DFT results

compound & symmetry & case & theory & remark & result & lab value \\
\hline
orthorhombic antimony sulfide bromide & Pnma, no. 62 & on the r2SCAN+rVV10 structure & PBEsol with ACBN0's U's & - & calculated bandgap 1.77 eV & optical gap = 2.2 eV (approximate, light absorption) \\
Bi3(TeO6)(BO3) & P63 & on the r2SCAN structure & r²SCANh & - & calculated bandgap 4.01 eV & - \\
spinel CdCr2Se4 & Fd-3m & - & OFR2 & - & a 10.708 Å & a = 10.755 Å (spinel) \\
rhombohedral PtTe & R$\bar{3}$m, no. 166 & - & vdW-DF2 & - & heat of formation -0.32 eV per atom & - \\
wurtzite AlN & P63mc & - & r²SCAN0 & - & B$_0$ 222 GPa & bulk modulus = 200 GPa \\
monoclinic lanthanum orthovanadate & - & - & optB88-vdW & - & a 6.745 Å; length of lattice vector b 7.302 Å; c 8.415 Å; unit cell parameter beta 125.87 deg & b = 7.276, c = 6.724 Å (monoclinic monazite, 300 K, P21/n setting, powder XRD, on the paper's own axes) \\
orthorhombic Re$_3$B & Cmcm, no. 63 & - & HSEsol & - & volume per atom 12.0 Å³/atom & volume = 12.21 Å³/atom (diffraction) \\
berndtite (stannic sulfide) & P$\bar{3}$m1, no. 164 & - & r²SCAN0 & - & heat of formation -0.49 eV per atom & formation enthalpy = -167.4 kJ/mol, or -0.5783 eV/atom (298 K) \\
monoclinic K$_3$Ta$_2$AsS$_{11}$ & Cc, no. 9 & - & MS2 & - & heat of formation -0.91 eV per atom & - \\
orthorhombic PbFeO(BO$_3$) & Pnma, no. 62 & - & BEEF-vdW & - & spin moment at the Fe site 3.60 Bohr magnetons & - \\
ammonium chloride phase III & - & - & RPBE & - & G$_{iso}$ 5.85 GPa; aggregate Young's modulus 15.6 GPa; aggregate Poisson's ratio 0.335; elastic stiffness constant C$_{11}$ 35.9 GPa; elastic stiffness constant C$_{12}$ 5.7 GPa; elastic stiffness constant C$_{13}$ 5.7 GPa & - \\
perovskite YTiO$_3$ & Pnma, no. 62 & - & B3LYP & the highest polar mode's & transverse optical phonon frequency at the Γ point 551 cm^-1 & - \\